First-principles data

When Ba2SbBr (space group R-3m) is calculated with DFT (PBEsol) (remark: doubtful: two programs disagree under PBEsol), the volume per atom is 40 Å³ per atom. When PdSr3Na (space group I4mm) is calculated with PET-MAD-S 1.6 (machine-learned potential), the volume per atom is 43 Å³ per atom. When Cu3Mo (space group Pmmn) is calculated with r2SCAN meta-GGA, the volume per atom is 13 Å³ per atom. Experiment gives C8H6S2 (P21/c) a volume of 11.96 Å³/atom (173 K, diffraction). When C8H6S2 (space group P21/c) is calculated with HSE06+D3(BJ), the volume per atom is 11 Å³ per atom. We ran PET-OMAD-S+D3(BJ) (machine-learned potential) on W3S2Se2Te2 (space group P3m1) (P3m1 order with 8% unlike pairs) and found that its volume per atom is 20 Å³ per atom. We ran DFT-LDA on Mn2YbLiP2 (space group P-3m1) (remark: not the ground state; doubtful) and found that its volume per atom is 13 Å³ per atom. We ran MACE-MPA-0 (machine-learned potential) on MoV8Ta (space group C2/m) and found that its volume per atom is 14 Å³ per atom. We ran PET-MAD-S 1.6+D3(BJ) (machine-learned potential) on Au2KCsCl8 (space group C2) and found that its volume per atom is 29 Å³ per atom.